Formula	Space group	System	Method	Remark	Result	lab value
Li3N	P6/mmm	-	DFT (r2SCAN)	-	magnetic moment per atom 0.00 μ_B/atom	-
BiS2	C2/m	-	vdW-DF3-opt2	-	E_f -0.35 eV atom⁻¹	-
Fe3B4 (112)	Immm	NM calculation	DFT (r2SCAN)	-	vacuum work function 5.31 eV	-
K4Na2Si6O15	C2/c	-	DFT (r2SCAN)	-	V/N 15.0 Å³ per atom	volume = 14.72 Å³/atom (150 K, diffraction)
Zr2TiN (10-13)	P63/mmc	-	DFT (r2SCAN)	-	vacuum work function 3.71 eV	-
Ni2ZrSn	Fm-3m	-	DFT (r2SCAN)	-	ρ 8.85 g/cm3; formation energy with respect to competing phases 76 meV atom⁻¹; cohesion energy 5.06 eV atom⁻¹; DOS at EF 0.51 per eV per atom	density = 8.82 g/cm³ (MnCu2Al type (Heusler), X-ray density, X-ray powder diffraction)
Ca2FeRuB2	P-4m2	-	r2SCAN+rVV10	-	E_f -0.24 eV atom⁻¹	-
YCu4Si3	P4/mmm	-	DFT (r2SCAN)	-	E_f -0.38 eV atom⁻¹	-
Sr4Sb2O	I4mm	-	r2SCAN+rVV10	-	E_f -1.84 eV atom⁻¹	-
FeZn	P4/nmm	-	DFT (r2SCAN)	-	magnetic moment per atom 0.00 μ_B/atom	-
calcium ferrite-type CaAl2O4	Pnma	-	an optimally tuned hybrid	-	calculated electronic band gap 8.21 eV	-
InHf3N2	P63/mmc	neutral In vacancy, In-rich	DFT (r2SCAN)	-	ΔEf 2.95 eV	-
Ni3Sn-type Mg3Cd	-	-	DFT (r2SCAN)	-	V/N 21.4 Å³ per atom	-
CaNi8Co3(PO4)8	P1	-	r2SCAN+U	-	V/N 11.1 Å³ per atom	-
Ta7V6	R-3m	-	DFT (r2SCAN)	-	bulk elastic modulus 207 GPa	-
CdBeTe2	Pna21	fluorine interstitial	r2SCAN+rVV10	may include the filling of a band	interstitial fluorine binding energy 2.75 eV	-
antiferroelectric PbZrO3	-	silicon interstitial	DFT (r2SCAN)	with the framework broken	interstitial silicon binding energy -2.64 eV	-
CaCu2Si (110)	Pnma	-	DFT (r2SCAN)	-	vacuum work function 3.13 eV	-
TiFe5 (111)	F-43m	-	DFT (r2SCAN)	-	surface formation energy 2.57 J/m^2	-
Ag2CuGeSe4	I-42m	(213) surface	r2SCAN+rVV10	-	surface formation energy 0.52 J/m^2	-
Cd2SbI	I-42d	-	r2SCAN+rVV10	-	E_f -0.27 eV atom⁻¹	-
NaGa2Ge2	Imm2	-	r2SCAN+rVV10	-	ρ 5.00 g/cm3; cohesion energy 3.12 eV atom⁻¹; DOS at EF 0.223 per eV per atom	-
Hf3Se4	I4132	-	r2SCAN+rVV10	-	ρ 9.43 g/cm3; formation energy with respect to competing phases 181 meV atom⁻¹; cohesion energy 5.68 eV atom⁻¹; DOS at EF 0.36 per eV per atom	-
calcite-type InBO3	R-3c	-	HSE06 (on a learned potential's structures, which DFT didn't relax again where its forces were small, with any size correction from that potential's own relaxations, and in HSE06's lattice)	-	HSE06-calculated migration energy Em of Cu_i along the easiest route 0.293 eV	-
Tl2Hg5Te8	I-4m2	-	hybrid DFT (HSE06)	-	calculated Eg (direct) 0.30 eV; calculated band gap including spin-orbit coupling 0.00 eV	-
BiIn3S2	I4/mmm	-	r2SCAN+rVV10	-	V/N 25.3 Å³ per atom	-
Eu3InO	Pm-3m	-	r2SCAN+rVV10	-	E_f -1.57 eV atom⁻¹	-
ScHf3N2	P-3m1	-	DFT (r2SCAN)	-	ρ 10.79 g/cm3; formation energy with respect to competing phases 100 meV atom⁻¹; cohesion energy 6.79 eV atom⁻¹; DOS at EF 0.79 per eV per atom	-
SnO	Pmn21	-	the RPA on parting layers (on PBEsol's orbitals, with r2SCAN+rVV10's spacing and relaxation)	-	exfoliation energy per unit area at the RPA level 17.5 meV/Å^2	-
Mg4ZnO5	C2/m	-	QSGW with the vertex	-	QP energy gap at the vertex-corrected QSGW level 7.39 eV; Eg^dir (QSGW + vertex) 7.90 eV	-
ScAl3N4	Amm2	-	hybrid DFT (HSE06)	-	calculated electronic band gap 4.12 eV	-
GeS2F12	Pnnm	-	hybrid DFT (HSE06)	-	calculated Eg (direct) 7.25 eV	-